Calculated properties

| Compound | Symmetry | Case | experiment | Theory | Remark | Result |
|---|---|---|---|---|---|---|
| CaCuF<sub>6</sub> | #148 | point defect H<sub>i</sub><sup>0</sup>, 32 atoms per supercell, pure elements as reference | - | DFT (r2SCAN) | - | energy of formation -2.90 eV |
| ordered GaTe<sub>0.25</sub>Se<sub>0.75</sub> | #31 | - | - | HSE06+D3(BJ) | - | calculated largest gap near E<sub>F</sub> 1.450 eV; calculated HOMO-LUMO gap 1.450 eV |
| Al3NP2 | P63mc | neutral Al vacancy (next to 4 P), 48-atom cell | - | PBE0 | - | calculated largest gap near E<sub>F</sub> 0.449 eV; calculated HOMO-LUMO gap 0.000 eV |
| Sr<sub>3</sub>MoO<sub>6</sub> | #148 | point defect Sr<sub>i</sub><sup>0</sup>, periodic cell with 40 atoms | - | hybrid DFT (HSE06) | - | greatest distance moved by any host atom 0.932 Å |
| ordered CoSi<sub>0.75</sub>Ge<sub>0.25</sub> | #8 | - | - | PET-OMat-S (machine-learned potential) | - | Hill shear modulus 95.29 GPa; aggregate Young's modulus Y (VRH) 241.2 GPa; highest Γ-point phonon frequency of the simulation cell 454.6 cm-1; ΔH<sub>mix</sub> relative to CoGe (C2/m) and CoSi (C2/m) 4.888 meV/atom; Poisson's ratio (Hill) 0.266; longitudinal acoustic velocity (polycrystalline average) 6.719 km s⁻¹ |
| ordered Cd<sub>0.25</sub>Zn<sub>0.75</sub>Se | #25 | - | Cd0.25Zn0.75Se (alloy, F-43m): band gap = 2.46 eV (film, 15 K, photoluminescence) | DD-RSH-CAM | - | calculated largest gap near E<sub>F</sub> 2.540 eV; calculated HOMO-LUMO gap 2.540 eV |
| HfRhAs | #62 | point defect Vac<sub>As</sub><sup>0</sup>, periodic cell with 24 atoms | - | r²SCAN+D3(BJ) | - | electronic density of states near the Fermi level (within about 0.4 eV) 0.365 states/eV per atom |
| Sc<sub>6</sub>Sn<sub>2</sub>N | #225 | - | - | SCAN | doubtful: it includes the strain energy of another functional's geometry | formation energy from the elements -0.93 eV atom⁻¹ |
| MnRh2Sb | I4/mmm | (100) surface, 4.1 Å film | - | DFT-PBEsol | - | net spin moment 1.18 μ_B/atom |
| MgPbF<sub>6</sub>(11-20) surface | #148 | 5.3 Å thick film | - | DFT (r2SCAN) | - | surface energy σ 0.62 J m⁻² |
| Pd4BiAs3 | Imm2 | (100) surface, 9.7 Å film | - | r²SCAN+SOC | - | calculated energy band gap 0.00 eV |
| Mg<sub>4</sub>RhAu<sub>2</sub>Ag(11-20) surface | #166 | 11.3 Å thick film | - | DFT-PBEsol | - | surface energy σ 1.12 J m⁻² |